{"compound": "AlNb2C MAX phase", "space_group": "P6_3/mmc", "method": "PBE", "formation energy [eV per atom]": -0.5}
{"compound": "monoclinic LaCsP4O12", "space_group": "P2_1", "system": "at the r2SCAN geometry", "method": "HISS", "computed smallest direct gap [eV]": 8.11}
{"compound": "PtS", "space_group": "P42/mmc", "system": "on the r2SCAN structure", "method": "HSE06", "computed smallest direct gap [eV]": 1.76, "lab value": "band gap = 0.64 eV (tetragonal, B17, polycrystal, thermal gap, p-type)"}
{"compound": "cubic perovskite NbKO3", "method": "vdW-DF-cx", "bulk modulus B [GPa]": 187, "lab value": "NbKO3 (perovskite, Amm2): bulk modulus = 138 GPa"}
{"compound": "tetragonal Ag2Sc", "space_group": "I4/mmm", "method": "B3LYP", "formation energy [eV per atom]": -0.3}
{"compound": "GaAs", "system": "at the r2SCAN geometry", "method": "r²SCAN with independent particles and G0W0's gap", "remark": "at long wavelengths", "refractive index n": 3.23, "Δn": 0.000, "lab value": "refractive index = 3.37 (at 1600 nm)"}
{"compound": "orthorhombic AlYO3", "space_group": "Pnma", "method": "BEEF-vdW", "formation energy [eV per atom]": -3.4, "lab value": "formation enthalpy = -1813.4 kJ/mol, or -3.7589 eV/atom (perovskite, 298 K)"}
{"compound": "tetragonal Zn3P2", "system": "at the r2SCAN geometry", "method": "HISS", "computed Eg [eV]": 1.5, "lab value": "band gap = 1.5 eV"}
{"compound": "PtHg2", "space_group": "P4/mmm", "method": "vdW-DF-cx", "longitudinal wave velocity vl [km s⁻¹]": 3.11, "transverse acoustic velocity [km s⁻¹]": 1.42, "Debye temperature (ΘD) [K]": 166, "lab value": "Debye temperature = 167 K (tetragonal, from two-phase Hg63Pt37 sample, Mössbauer recoil-free fraction)"}
{"compound": "orthorhombic PbSrO3", "space_group": "Pnma", "method": "SCAN", "cell length a [Å]": 6.020, "lattice parameter b [Å]": 8.339, "cell parameter along the c axis [Å]": 5.863, "lab value": "a = 5.951 Å (powder X-ray diffraction, on the paper's own axes)"}
{"compound": "tetragonal In5CoCe", "space_group": "P4/mmm", "method": "RPBE", "local spin moment on Ce [μB]": 0.78, "local spin moment on Co [μB]": 0.10}
{"compound": "triclinic InTlP2Se6", "space_group": "P-1", "method": "r²SCAN, corrected for spin-orbit coupling", "formation energy [eV per atom]": -0.4}
{"compound": "monoclinic Ga2S3", "space_group": "Cc", "method": "PBE+D3", "remark": "the highest polar mode's", "zone-center transverse-optic mode frequency ωTO [cm-1]": 391, "lab value": "Ga2S3 (γ, F-43m): zone-centre TO phonon = 9.45 THz, or 315 cm⁻¹ (298 K, infrared reflectivity)"}
{"compound": "monoclinic MgSrF4", "space_group": "P2_1", "method": "revTPSS", "formation energy [eV per atom]": -3.7}
{"compound": "Ba2SmInSe5", "space_group": "Cmc21", "method": "PBE+D3", "atomic volume [Å3/atom]": 30, "lab value": "volume = 29.67 Å³/atom (153 K, diffraction)"}
{"compound": "Ca3Fe2Si3O12", "space_group": "Ia-3d", "method": "HSEsol", "atomic volume [Å3/atom]": 11, "lab value": "volume = 10.96 Å³/atom (diffraction)"}